First-principles data

When orthorhombic In₃AlAs₂Sb₂ [Cmm2, orthorhombic] (-0.5% axial strain in the [010] direction) is calculated with HSE06, the longest distance from As to its first shell of neighbours is 2.683 Å and the mean transverse strain is 0.131 %.

We ran r²SCAN on GaN [P42/mnm] (at 12 GPa) (remark: without LO-TO splitting) and found that its highest zone-center phonon is 806 cm⁻¹. Experimentally, GaN (F-43m) at ambient pressure has a highest zone-centre phonon of 552 cm⁻¹.